In experiments on Fe2P (P-62m), the bulk modulus is 165 GPa (powder).
Q: What does r²SCAN+D4 give for Fe2P [P-62m]?
A: The K0 is 233 GPa.

Experimentally, OsSb2 (Pnnm) has a volume of 21.26 Å³/atom (diffraction).
Q: What does optB86b-vdW give for marcasite-type OsSb2?
A: The average volume per atom is 22 Å^3/atom.

Measurements on Li1 Nb3 O8 (P21/c) find a = 7.456 Å (powder X-ray diffraction, on the paper's own axes).
Task: estimate the revPBE result for Li1 Nb3 O8 [P2_1/c].
Answer: lattice parameter a 7.666 Å, b-axis lattice constant 5.098 Å, lattice parameter c 15.660 Å and β 106.64 degrees

Experimentally, Ga1 Pd2 (Pnma) has a = 5.493, b = 4.064, c = 7.814 Å (diffraction, on the paper's own axes).
Task: estimate the r²SCAN+rVV10 result for Ga1 Pd2 [Pnma].
Answer: lattice parameter a 5.498 Å, b-axis lattice constant 4.046 Å and lattice parameter c 7.769 Å

Experiment gives BaCoF4 (Cmc21) an ordered moment of 3.4 μB (for Co, 4.7 K).
Task: estimate the HSE06 result for BaCoF4 [Cmc21].
Answer: Co spin magnetic moment ms 2.63 Bohr magnetons

In the lab, Ge1 In2 Na2 S6 (Cc) shows a = 12.165, b = 7.821, c = 12.236 Å (single crystal, 293 K, single-crystal X-ray diffraction, on the paper's own axes).
Task: estimate the BLYP result for Ge1 In2 Na2 S6 [Cc].
Answer: lattice parameter a 12.590 Å, b-axis lattice constant 8.149 Å, lattice parameter c 12.839 Å and β 108.64 degrees

In the lab, GaTe (C2/m) shows a band gap of 1.8 eV (layered, 0 K).
Q: What does PBE0 give for monoclinic GaTe [C2/m]?
A: The theoretical direct band gap is 2.62 eV.

Q: What does vdW-DF-cx give for Er1 O4 P1 [I4_1/amd] (remark: 4f levels left out)?
A: The theoretical band gap is 6.1 eV.

Q: What does MS2 give for cubic Cs2KMnF6?
A: The isotropic shear modulus is 18.0 GPa, the Young's modulus (isotropic average) is 46.3 GPa and the orientation-averaged Poisson's ratio is 0.290.

Measurements on Ca1 Zn2 (Imma) find a formation enthalpy of -22.5 kcal/mol (298 K).
Q: What does optB88-vdW give for Ca1 Zn2 [Imma]?
A: The formation energy is -0.4 eV per atom.

When Na3Sb (P63/mmc) is measured, the formation enthalpy is -197.6 kJ/mol.
Q: What does optB88-vdW give for hexagonal Na3Sb [P63/mmc]?
A: The formation energy is -0.5 eV per atom.

In the lab, Hg2 Pt1 (P4/mmm) shows a = 4.687, c = 2.913 Å (diffraction).
Q: What does r²SCANh give for Hg2 Pt1 [P4/mmm]?
A: The lattice parameter a is 4.742 Å and the lattice parameter c is 2.953 Å.